Mn2Fe3Al3 (Immm) / r²SCAN / largest atomic moment 3.38 μB / magnetisation 0.00 T / size of the spin polarisation at Fermi level 0.00 % / lead of parallel spins over the best other order -27 meV per magnetic atom
wurtz-kesterite Li<sub>2</sub>ZnGeSe<sub>4</sub> / r²SCAN / formation energy -0.91 eV per atom
BaPd2Sb2 (P4/nmm), (104) surface / r²SCAN / surface energy 0.72 J/m²
Ba<sub>4</sub>In<sub>2</sub>Te<sub>2</sub>S<sub>5</sub>(211) (P4/mbm) / r2SCAN+rVV10 / surface energy 0.66 J/m²
WNi6Al (P4/mmm), (111) surface, no spin / r²SCAN / work function 4.80 eV
NiTa<sub>8</sub>C<sub>4</sub>S<sub>8</sub> (P-3m1) / r²SCAN / net magnetic moment 0.00 μB per atom
GaF<sub>3</sub> (R-3c) / r2SCAN+rVV10 / density 4.72 g/cm³ / energy above competing phases -1026 meV/atom / cohesive energy 4.32 eV/atom [lab value: density 4.47 g/cm³ (rhombohedral), cohesive energy 4.35 eV per atom (heats of formation)]
Ti<sub>2</sub>NbZn (Fm-3m) / r2SCAN+rVV10 / volume 16.1 Å³ per atom
Co<sub>4</sub>Ni<sub>3</sub> (R-3m) / r2SCAN+rVV10 / width of the hyperbolic range of photon energy 0.00 eV / chroma C* 3 / lightness L* 84 / redness a* 3 / yellowness b* 1 / least plasma energy over polarisations 6.28 eV
SmCrB<sub>4</sub> (Pbam) / Boltzmann equation in r2SCAN (remark: without scattering by electrons or spins; metallic, and in good metals electrons carry most of the heat; the lattice part leaves out scattering by electrons, so may be too high) / ratio of the best direction's lattice thermal conductivity to the worst's at 300 K by the Boltzmann equation in r2SCAN 1.34 / lattice thermal conductivity in r2SCAN at 300 K in the worst direction 33.68 W/(m K) / mean lattice thermal conductivity at 300 K by the Boltzmann equation in r2SCAN 38.66 W/(m K)
CaNb<sub>2</sub>O<sub>4</sub> (Pbcm) / TASK / calculated excess of the least direct gap over the band gap in TASK 0.00 eV
ScTi<sub>9</sub>N<sub>10</sub>(110) (P-1) / r²SCAN / surface energy 1.46 J/m²
NaAlTe2 (I4/mcm) / r²SCAN / net magnetic moment 0.00 μB per atom
K<sub>3</sub>VO<sub>4</sub> (I-42m) / HSE06 / calculated least direct gap 5.54 eV
ThB2O5 (C2/c) / HSE06 / calculated least direct gap 7.02 eV
Sr6ScAl(BO3)6 (R-3) / r2SCAN0 / volume 11.6 Å³ per atom
Cu<sub>2</sub>GeS<sub>3</sub> (Imm2) / r²SCAN / width of the hyperbolic range of photon energy 0.00 eV / chroma C* 3 / lightness L* 59 / redness a* 3 / yellowness b* -1 / share of sunlight that a flat surface absorbs 71 %
LaIn<sub>3</sub>S<sub>6</sub> (P2<sub>1</sub>/m) / strained cells' stresses (r2SCAN+rVV10) / longitudinal modulus, as AMSET was given it 112 GPa
orthorhombic perovskite CaZrS<sub>3</sub> / r2SCAN+rVV10 / density 3.43 g/cm³ / energy above competing phases 19 meV/atom / cohesive energy 5.54 eV/atom
TlCuHfSe<sub>3</sub> (Cmcm) / HSE06 / formation energy -1.00 eV per atom
NbVGeC (P-3m1) / r²SCAN / formation energy -0.53 eV per atom
Sr2Ta2O7 (Cmcm) / G₀W₀@r2SCAN, before the exciton / calculated band gap by G0W0, before the exciton 5.12 eV
Sr<sub>3</sub>Rh<sub>2</sub> (Cmmm) / r²SCAN / density 4.80 g/cm³ / energy above competing phases 32 meV/atom / cohesive energy 3.44 eV/atom / states at Fermi level 0.61 per eV per atom
hexagonal Mn<sub>5</sub>Si<sub>3</sub>, j: 1.1, double counting: fixed, bands: r2scan, kelvin: 600 / r2SCAN+DMFT at 600 K with J = 1.1 eV and a fixed double counting, paramagnetic, with an assumed rate for phonons / paramagnet's resistivity at 600 K by DMFT 196 μΩ cm / paramagnet's Seebeck coefficient at 600 K by DMFT -3.3 μV/K
SrYCu<sub>10</sub> (Pmmm) / r²SCAN / formation energy -0.12 eV per atom
Zn<sub>2</sub>SiO<sub>4</sub>-III (Pnma) / r²SCAN / Debye mean of the sound speeds 3.35 km/s / highest sound speed in any direction 6.01 km/s / lowest sound speed in any direction 2.57 km/s / acoustic impedance of a polycrystal 24.3 MRayl / least lattice thermal conductivity at 300 K by Cahill's model 1.05 W/(m K)
HfZrO(30-2) (P2<sub>1</sub>/c) / r²SCAN / surface energy 2.03 J/m²
Sn<sub>3</sub>WO<sub>6</sub>(111) (C2/c) / r2SCAN+rVV10 / surface energy 0.25 J/m²
KAlSb<sub>4</sub> (Pnma) / Boltzmann equation in r2SCAN+rVV10 / share of the lattice thermal conductivity that is tunnelling between modes at 300 K by the Boltzmann equation in r2SCAN 4.88 % / ratio of the best direction's lattice thermal conductivity to the worst's at 300 K by the Boltzmann equation in r2SCAN 4.17 / lattice thermal conductivity in its worst direction at 300 K by the Boltzmann equation in r2SCAN 0.79 W/(m K) / mean width of the phonons, as a share of their frequency, at 300 K by the Boltzmann equation in r2SCAN 1.42 % / mean lattice thermal conductivity in r2SCAN with dispersion forces at 300 K 1.64 W/(m K)
wurtz-stannite Li<sub>2</sub>CdSnS<sub>4</sub> / DD-RSH-CAM with spin-orbit coupling / calculated band gap 3.86 eV [lab value: band gap 3.26 eV (powder, diffuse reflectance)]
Sc8InS4 (I4/m) / r²SCAN / bulk modulus 81 GPa
LaGeSe<sub>3</sub> (P2<sub>1</sub>/c) / r2SCAN's bands fitted to HSE06's (with spin-orbit coupling) / band gap of the bands used, in HSE06 with spin-orbit coupling 2.25 eV